{"formula": "Cu3Si", "sg": "Pmmn", "xc": "r2SCAN meta-GGA", "bulk modulus [GPa]": 164}
{"formula": "hexagonal NbFeB", "sg": "P-62m, No. 189", "xc": "r2SCAN meta-GGA", "bulk modulus [GPa]": 238}
{"formula": "monoclinic Ti₈GaGe₂", "sg": "C2/m, No. 12", "xc": "r2SCAN meta-GGA", "bulk modulus [GPa]": 114}
{"formula": "tetragonal LaPdGa₅", "sg": "P4/mmm, No. 123", "xc": "r2SCAN meta-GGA", "bulk modulus [GPa]": 78}
{"formula": "tetragonal MgZrIrPt", "sg": "I-4m2, No. 119", "xc": "r2SCAN meta-GGA", "bulk modulus [GPa]": 180}
{"formula": "monoclinic RbCrUO₆(OH)·H₂O", "sg": "P2₁/c, No. 14", "xc": "r2SCAN meta-GGA", "bulk modulus [GPa]": 19}
{"formula": "BaZn2Ga2", "sg": "P4/nmm", "xc": "r2SCAN meta-GGA", "bulk modulus [GPa]": 53}
{"formula": "tetragonal NiCu₄Zn₄", "sg": "I4/mmm, No. 139", "xc": "r2SCAN meta-GGA", "bulk modulus [GPa]": 137}
{"formula": "monoclinic AgAuS₂", "sg": "C2/m, No. 12", "xc": "r2SCAN+rVV10", "bulk modulus [GPa]": 48}
{"formula": "hexagonal CaInSn", "sg": "P6₃/mmc, No. 194", "xc": "r2SCAN meta-GGA", "bulk modulus [GPa]": 42}
{"formula": "triclinic YAg₇F₁₂", "sg": "P-1, No. 2", "xc": "r2SCAN meta-GGA", "bulk modulus [GPa]": 28}
{"formula": "triclinic NaTiSi₂O₆", "sg": "P-1, No. 2", "xc": "r2SCAN+U", "bulk modulus [GPa]": 118, "experiment": "NaTiSi2O6 (C2/c): bulk modulus = 115.9 GPa (single crystal, high-pressure single-crystal X-ray diffraction)"}
{"formula": "orthorhombic BaIrAl₂", "sg": "Cmcm, No. 63", "xc": "r2SCAN meta-GGA", "bulk modulus [GPa]": 64}
{"formula": "orthorhombic Sr₄Zn₃Ga", "sg": "Pmm2, No. 25", "xc": "r2SCAN meta-GGA", "bulk modulus [GPa]": 28}
{"formula": "Cu3SbSe4", "sg": "P-43m", "xc": "r2SCAN meta-GGA", "bulk modulus [GPa]": 66}
{"formula": "hexagonal Nb₄SnC₂Sb", "sg": "P-6m2, No. 187", "xc": "r2SCAN meta-GGA", "bulk modulus [GPa]": 172}